Calculated properties

crystal  space group  system  functional  remark  result  measured
Al2FeRh3  P4/mmm  -  optPBE-vdW  -  c13 152.5 GPa; c33 269.9 GPa; c44 108.4 GPa; maximum local spin moment 3.128 μ_B; ν (Hill average) 0.302; isotropic aggregate V_P 6.002 km s⁻¹  -
As4Au4CaSr3  C2/m  -  SevenNet-l3i5 (machine-learned potential)  -  Debye temperature from elastic wave velocities 190.3 K  -
Sr4PbO5  I4  -  SevenNet-l3i5 (machine-learned potential)  -  volume per atom 18 A^3/atom  -
GeS2  Ibam  -  PBEsol  -  volume per atom 27 A^3/atom  GeS2 (I-42d): volume = 22.88 Å³/atom (diffraction)
NiAuAgIn  I-4m2  -  r²SCAN  -  N(E) within ~0.2 eV of E_F 0.459 states/eV per atom; average band velocity magnitude at E_F 7.135 10⁵ m/s  -
MgSc2SiN4  I-42m  on the lattice of MgGa2SiN4  PBEsol  -  calculated smallest valence-to-conduction band gap at the same k-point 2.890 eV  -
GaMgNi2  P63/mmc  -  PBEsol  -  formation energy per atom -0.3 eV atom⁻¹  -
ScIn2GaN4  P3m1  -  HSE06  -  calculated smallest valence-to-conduction band gap at the same k-point 1.961 eV  -
AlHO3Sr2  I4mm  -  DD-r²SCANH  -  calculated electronic band gap 6.6 eV  -
InGa2AlSb4  I-4  -  PBEsol  -  frequency of the lowest Γ-point optical mode (negative values denote imaginary frequencies) 47.94 1/cm  -
SbI3Br2Cl6  P-1  at 1.5 GPa  HSE06+D3(BJ)  -  calculated electronic band gap 2.1 eV  -
Rh2Zr3Cd  Fmmm  -  PBEsol  -  formation energy per atom -0.2 eV atom⁻¹  -
BaHfO6PbZr  Cm  -  r²SCAN  -  relative permittivity ε_r (electronic contribution, averaged over directions) 4.915; static refractive index n(0) averaged over directions 2.217  -
CsKRb2Na4Te4  I4mm  -  r²SCAN+D4  -  calculated electronic band gap 2.6 eV  -
NaIF  I4/mmm  -  PBEsol  -  formation energy per atom -1.7 eV atom⁻¹  -
Co6NiPt2Ti3  C2/m  -  MACE-MPA-0 (machine-learned potential)  -  Hill shear modulus 111.9 GPa; Hill-averaged Young's modulus 285.5 GPa; maximum zone-centre vibrational frequency of the computational cell 284.0 1/cm; alloy formation enthalpy from the P4/mmm parent compounds TiCo2Pt and TiCo2Ni 8.831 meV/atom; ν (Hill average) 0.276; isotropic aggregate V_P 5.904 km s⁻¹  -
La2NiSi3  Pmm2  -  r²SCAN  -  volume per atom 21 A^3/atom  -
Ag2KO4Rb  Amm2  at 5 GPa  AM05  -  volume per atom 17 A^3/atom  -
AsCl5Cs2  I4mm  -  M06-SX  -  calculated smallest valence-to-conduction band gap at the same k-point 4.660 eV  -
AuIrS2  R-3m  -  r²SCAN  -  formation energy per atom -0.4 eV atom⁻¹  -
AgAuCu2Si4Sr2  C222  -  r²SCAN  without LO-TO splitting  maximum zone-center phonon frequency (no LO-TO splitting) 370 1/cm  -
AlCZr6  R-3  -  LDA  -  formation energy per atom -0.3 eV atom⁻¹  -
Ba9Se2Te  C2/m  -  r²SCAN  -  isotropic aggregate V_P 2.263 km s⁻¹; transverse sound velocity v_t of the polycrystalline aggregate 1.093 km s⁻¹; Debye temperature from elastic wave velocities 95.71 K  -
Zn3Al2Se6  R3  -  DD-RSH-CAM  -  calculated electronic band gap 3.3 eV  -